First-principles data

Ga3P2Sb (I-4m2) by DFT-PBE => volume 23.9 Å³ per atom
fcc Cu by DFT-r2SCAN => volume 11.5 Å³ per atom; vs expt.: volume 11.81 Å³/atom (diffraction)
Si3Sb4 (Fd-3m) by DFT-r2SCAN => volume 26.2 Å³ per atom
Pb2AlNbO6 (P4/mmm), ε_[110] = +3%, uniaxial by DFT-PBE => volume 12.7 Å³ per atom
AlB7N8 (Imm2) by PET-MAD-S 1.6+D3(BJ) (machine-learned potential) => volume 9.8 Å³ per atom
Hg6SSe5 (Cm) by DFT (LDA) => volume 27.6 Å³ per atom
B2 AuTi (Pm-3m) by EAM (force field) => volume 18.1 Å³ per atom; vs expt.: volume 17.23 Å³/atom (diffraction)
Fe (I4/mmm) by DFT-PBE => volume 10.8 Å³ per atom; vs expt.: Fe (Im-3m): volume 11.77 Å³/atom (300 K, diffraction)
wurtzite InN (P63mc) by DFT-PBEsol => volume 15.5 Å³ per atom; vs expt.: volume 15.39 Å³/atom (diffraction)
PtFeNi6 (Fm-3m), biaxially strained by -1.5% in the (001) plane by DFT-PBEsol => volume 11.0 Å³ per atom
dhcp Al (P63/mmc), at 3 GPa by MEAM (force field) => volume 16.0 Å³ per atom; vs expt.: Al (Fm-3m) at ambient pressure: volume 16.41 Å³/atom (diffraction)
TlInSSe (P4/mmm) by DFT-PBE => volume 25.5 Å³ per atom
TlSbO3 (R-3) by DFT (LDA) (remark: doubtful: it relaxed to a cell whose proportions differ from the given one's by over 8%) => volume 16.7 Å³ per atom; vs expt.: TlSbO3 (P6322): volume 17.40 Å³/atom (diffraction)
CoCu2 (Fm-3m) by PET-OMat-S (machine-learned potential) => volume 13.8 Å³ per atom
Co7Rh (Amm2) by DFT-PBEsol => volume 10.8 Å³ per atom
diamond cubic Si (Fd-3m) by PET-OMat-S (machine-learned potential) => volume 20.4 Å³ per atom; vs expt.: volume 20.02 Å³/atom (300 K, diffraction)
SnHgSTe (R3m) by DFT-PBEsol => volume 33.3 Å³ per atom
BaSrPbSnO6 (I-4) by SevenNet-l3i5 (machine-learned potential) => volume 15.1 Å³ per atom
PbSiO4 (C222_1) by SevenNet-0 (machine-learned potential) => volume 18.6 Å³ per atom
MgHfY2 (Pmm2), at 8 GPa by MACE-MPA-0 (machine-learned potential) => volume 24.0 Å³ per atom
SrSnSi2 (P4/mmm), at 0.5 GPa by DFT-PBE => volume 22.8 Å³ per atom
VWN2 (Amm2), ε_[001] = -1.5%, uniaxial by DFT-PBEsol => volume 9.2 Å³ per atom
Zr3W3Al2C4 (P3m1) by vdW-DF-cx => volume 13.7 Å³ per atom
rhombohedral LaFeO3, at 2 GPa by SevenNet-0 (machine-learned potential) => volume 12.3 Å³ per atom; vs expt.: LaFeO3 (Pnma) at ambient pressure: volume 12.11 Å³/atom (diffraction)
Ti2CSi (Pmmn), at 12 GPa by PET-MAD-S 1.6 (machine-learned potential) => volume 12.3 Å³ per atom
NaH (Fm-3m), -1% biaxial strain in the (001) plane by DFT-PBEsol => volume 13.6 Å³ per atom; vs expt.: unstrained NaH (Fm-3m): volume 14.53 Å³/atom (diffraction)
GeSb2S4 (I-4m2), at 4 GPa by PET-OMat-S (machine-learned potential) => volume 22.1 Å³ per atom
SnWO5 (Pm), ε_[100] = +1.2%, uniaxial by DFT-PBEsol => volume 13.7 Å³ per atom
TiMoGe4 (P2/c) by DFT-r2SCAN => volume 15.5 Å³ per atom
CuAu-ordered CuInSe2, at 1 GPa by vdW-DF2 => volume 28.0 Å³ per atom; vs expt.: CuInSe2 (I-42d) at ambient pressure: volume 24.24 Å³/atom (diffraction)
ScRuGe (P-62m), -3.6% biaxial strain in the (0001) plane by LAK => volume 16.1 Å³ per atom
Ti4Pt3NiSi8 (Pm), ε_[001] = -1%, uniaxial by DFT-PBE => volume 15.3 Å³ per atom